Computed values

Q: What does DFT (r2SCAN) give for Pr2B5 in C2/c?
A: The bulk modulus is 116 GPa.

Task: estimate the DFT (r2SCAN) result for Pd5Cu2Ag in I4/mmm.
Answer: bulk modulus 168 GPa

Q: What does DFT (r2SCAN) give for HoS in Fm-3m?
A: The bulk modulus is 108 GPa.

Task: estimate the r²SCAN+U result for Ba2Mo3O10 in C2/m.
Answer: bulk modulus 104 GPa

Task: estimate the DFT (r2SCAN) result for CaNi3PdB in P6/mmm.
Answer: bulk modulus 145 GPa

Task: estimate the r²SCAN+rVV10 result for CdI2-type HfS2.
Answer: bulk modulus 39 GPa
In experiments on HfS2 (P-3m1), the bulk modulus is 31.9 GPa.

Task: estimate the DFT (r2SCAN) result for Sc3Hf4TaN8 in R-3m.
Answer: bulk modulus 262 GPa

Q: What does r²SCAN+rVV10 give for InTe in C2/m?
A: The bulk modulus is 24 GPa.
As measured, InTe (I4/mcm) has a bulk modulus of 28.7 GPa (high-pressure diffraction).

Task: estimate the DFT (r2SCAN) result for Li2Sb in P-62c.
Answer: bulk modulus 32 GPa

Task: estimate the r²SCAN+rVV10 result for BaAg2GeSeS3 in P1.
Answer: bulk modulus 45 GPa

Task: estimate the DFT (r2SCAN) result for La2WO4(TeO3)2 in C2/c.
Answer: bulk modulus 85 GPa

Task: estimate the DFT (r2SCAN) result for BiCu3Se3 in R-3.
Answer: bulk modulus 42 GPa